First-principles data

Calculations on Zn on Ga's site in HgGa4P4Se (R3m) with derived from HSE06 and from a hydrogen-like model (on r2SCAN's band mass) yield a ΔE between dopant acceptor level E_A and nearest band edge of 0.05 eV.
Calculations on Ni at an interstitial site (Ni_i) in In4Se4Sn (Pa-3, no. 205) with r2SCAN, against HSE06's band edges yield a donor level below the CBM of 0.54 eV and a depth ΔE of the deepest defect level from the closer of E_c and E_v of 0.54 eV.
Calculations on In2Lu (Cmmm, no. 65) with r2SCAN meta-GGA yield an atomic volume of 24.2 Å³ per atom.
Calculations on Ag2HgI2 (C2/m, no. 12) with HSE06 hybrid DFT yield a calculated bandgap of 1.42 eV.
With r2SCAN meta-GGA, we obtain for PbSnTe2 (R-3m) an atomic volume of 33.6 Å³ per atom.
With HSE06 hybrid DFT, we obtain for ordered In0.5Ga0.5O (R-3m, no. 166) a K_HSE06 of 157 GPa, a modulus of rigidity from HSE06 of 85 GPa and a Young's modulus calculated with HSE06 of 215 GPa.
With r2SCAN meta-GGA, we obtain for tetragonal AsFeLaO an atomic volume of 18.3 Å³ per atom. Measurements on it find a volume of 17.79 Å³/atom (diffraction).
Calculations on NiO15V9 (P-1, no. 2) with r2SCAN+rVV10 yield a formation energy from the elements of -2.59 eV atom⁻¹.